- tetragonal RuCo$_2$Al$_3$ (space group P4/mmm): MS-PBEl density of states N(E) averaged over approximately E$_F$ ± 0.2 eV 0.328 states/eV per atom
- Cu3Au-type Mn$_3$Ge, +2% biaxial strain in the (001) plane: HSEsol density of states N(E) averaged over approximately E$_F$ ± 0.2 eV 0.602 states/eV per atom, electron spin polarization in an energy window around E$_F$ -57.75 %, maximum site-projected spin moment 4.293 Bohr magnetons [experimental value: unstrained Mn3Ge (Pm-3m): ordered moment = 0.87 μB (powder, for Mn, saturation magnetisation per Mn)]
- rhombohedral Sc$_3$N$_2$ (space group R$\bar{3}$m): vdW-DF3-opt2 density of states N(E) averaged over approximately E$_F$ ± 0.2 eV 0.611 states/eV per atom
- TiMo2Al (space group Ama2): SCAN density of states N(E) averaged over approximately E$_F$ ± 0.2 eV 0.998 states/eV per atom
- hexagonal Ta$_2$V$_3$N$_5$ (space group P$\bar{6}$m2): r2SCAN+D3(BJ)-ATM density of states N(E) averaged over approximately E$_F$ ± 0.2 eV 0.074 states/eV per atom
- cubic FeCo$_3$Mn$_4$ (space group Im$\bar{3}$m): hybrid DFT (HSE06) density of states N(E) averaged over approximately E$_F$ ± 0.2 eV 0.527 states/eV per atom, electron spin polarization in an energy window around E$_F$ -59.20 %, maximum site-projected spin moment 3.901 Bohr magnetons
- MnFe3 (space group Pm-3m): DFT (r2SCAN) density of states N(E) averaged over approximately E$_F$ ± 0.2 eV 0.631 states/eV per atom, Fermi velocity averaged over the Fermi surface 4.196 10⁵ m/s, electron spin polarization in an energy window around E$_F$ -53.33 %, maximum site-projected spin moment 3.615 Bohr magnetons
- cubic MgYAu$_2$ (space group Fm$\bar{3}$m): hybrid DFT (HSE06) density of states N(E) averaged over approximately E$_F$ ± 0.2 eV 0.461 states/eV per atom, Fermi velocity averaged over the Fermi surface 8.852 10⁵ m/s